When Heusler MnFe2Si is calculated with PBEsol, the magnetization M is 0.75 μB/atom. Measurements on MnFe2Si (Fm-3m) find a saturation moment per atom of 0.4625 μB (2 K, spontaneous magnetization). We ran rev-vdW-DF2 on TaV2S3Se3 (space group Cm, #8) (in the unit cell of TaMo2S3Se3) and found that its magnetization M is 0.24 μB/atom. We ran r2SCAN on EuCo4P3 (space group P4/mmm) and found that its magnetization M is 0.87 μB/atom. We ran LDA on Mn2Cu9Sb (space group P4/mmm, #123) (at 1.5 GPa) and found that its magnetization M is 0.65 μB/atom. We ran MS0 on Mg2MnIBr5 (space group Cm, #8) (FM) and found that its magnetization M is 0.56 μB/atom. When Mn2PtPdNi2 (space group P4/mmm) (at 4 GPa) is calculated with PBEsol+SOC, the magnetization M is 1.47 μB/atom. When KCoF3 (space group P4/mmm, #123) (uniaxial [001] strain of +0.75%) is calculated with r2SCAN, the magnetization M is 0.00 μB/atom. We ran PBEsol on Ni7Pb (space group P-6m2) and found that its magnetization M is 0.30 μB/atom.